First-principles data

[HSE03] Ni2FeCo (I-4m2): net magnetic moment μ = 1.6 Bohr magnetons per atom
[TPSS] Fe1 Mo1 O6 Pb2 (No. 123): net magnetic moment μ = 0.4 Bohr magnetons per atom
[SOGGA11] Fe2 Mg1 O9 Sr3 (No. 164), -4.5% equibiaxial strain in (0001), other strain components zero: net magnetic moment μ = 0.0 Bohr magnetons per atom
[TM] Fe5 Pd3 Pt2 (No. 10): net magnetic moment μ = 1.6 Bohr magnetons per atom
[DFT (PBEsol)] ordered FeCoSi0.25Ge0.75 (No. 6): net magnetic moment μ = 0.8 Bohr magnetons per atom
[WC] Cs2CrBr6 (Fm-3m), +3% uniaxial strain along [110]: net magnetic moment μ = 0.2 Bohr magnetons per atom
[DFT (r2SCAN)] In4Co (Ibam), on the lattice of Mg4Co (remark: doubtful): net magnetic moment μ = 0.2 Bohr magnetons per atom
[DFT (r2SCAN)] Fe4 Ta1 V1 (No. 216) (remark: doubtful: two programs disagree under PBEsol): net magnetic moment μ = 1.6 Bohr magnetons per atom
[DFT (PBEsol)] Co4 Cu1 Ni3 (No. 10), [010] axis strained uniaxially by +2%: net magnetic moment μ = 1.0 Bohr magnetons per atom
[PBEsol+SOC] Ag3 Cr1 H6 (No. 12): net magnetic moment μ = 0.3 Bohr magnetons per atom
[PBEsol+SOC] Co1 Fe1 Ru4 Sc6 (No. 123), +3% uniaxial deformation along [100], cell otherwise fixed: net magnetic moment μ = 0.1 Bohr magnetons per atom
[hybrid DFT (HSE06)] Ag2 Ga1 Mn1 Se4 (No. 5): net magnetic moment μ = 0.5 Bohr magnetons per atom
[SCAN+rVV10] O8 Sr2 V3 (No. 12): net magnetic moment μ = 0.2 Bohr magnetons per atom
[DFT (r2SCAN)] L10 CoPt (No. 123), +1% uniaxial deformation along [001], cell otherwise fixed: net magnetic moment μ = 1.2 Bohr magnetons per atom; vs experiment: unstrained CoPt (P4/mmm): net moment = 1.2 μB/atom
[TM] V3WFe2 (P4/mmm) (remark: doubtful): net magnetic moment μ = 0.2 Bohr magnetons per atom
[DD-r2SCANH] C8H28F6N2O4V2 (No. 2), external pressure of 2 GPa: net magnetic moment μ = 0.0 Bohr magnetons per atom